DFT results

Compound	Symmetry	Case	Theory	Remark	Result	measured
L12 Pt3In	-	biaxial ε∥ = +0.8%, (111) plane	DFT (PBEsol)	-	density of states within about 0.2 eV of the Fermi energy 0.751 states/eV per atom; average band velocity magnitude at EF 3.947 10⁵ m/s; strain-induced change in total energy 2.219 meV atom⁻¹; mean in-plane stress (negative in compression) 2.717 GPa	-
TaNb2W2V	Cmmm	-	DFT (LDA)	-	density of states within about 0.2 eV of the Fermi energy 1.053 states/eV per atom	-
wakefieldite (YVO4)	-	+3% shear, axes [001] and [100]	DFT (r2SCAN)	without LO-TO splitting	highest optical phonon frequency at Γ 916 cm^-1	unstrained YVO4 (I41/amd): highest zone-centre phonon 892 cm⁻¹ (Raman scattering)
Mg2HgO3	P4/nmm	-	PET-OMat-S (machine-learned potential)	-	mean atomic volume 12.0 Å³ per atom	-
Pb3Zn2Se5	R3m	-1% biaxial strain in the (0001) plane	rVV10	without LO-TO splitting	highest optical phonon frequency at Γ 225 cm^-1	-
CaBeF4	I4_1/a	-	SevenNet-0 (machine-learned potential)	-	isotropic shear modulus μ (Hill approximation) 36.02 GPa; Young's modulus (Voigt–Reuss–Hill average) 93.68 GPa; elastic stiffness coefficient c11 133.0 GPa; elastic stiffness coefficient c12 58.58 GPa; elastic stiffness coefficient c13 53.96 GPa; elastic stiffness coefficient c33 109.5 GPa	-
cubic CaF2	-	+1.12% shear, axes [110] and [001]	DFT (r2SCAN)	-	computed energy band gap 8.03 eV	unstrained CaF2 (Fm-3m): band gap 11.8 eV
Ba2LiMgAu4Zn4	C2/m	-	DFT (r2SCAN)	-	ρ 8.435 g cm⁻³; mean NN distance 2.804 Å; a 16.95 Å; lattice parameter b 4.515 Å; cell parameter along the c axis 7.857 Å; β angle of the conventional unit cell 117.4 deg	-
TiRhAl2	P4/mmm	-	DFT (r2SCAN)	without LO-TO splitting	highest optical phonon frequency at Γ 360 cm^-1	-
TaNSe	R-3m	cell parameters taken from TaNS	optPBE-vdW	doubtful: the gap is so narrow that the bands may be crossed or inverted	computed energy band gap 0.03 eV	-
SnPbSi2S6	P312	-	HLE17	doubtful	me* 0.89 mₑ	-
BAl4PSb4	R3m	-	hybrid DFT (HSE06)	-	computed energy band gap 0.38 eV	-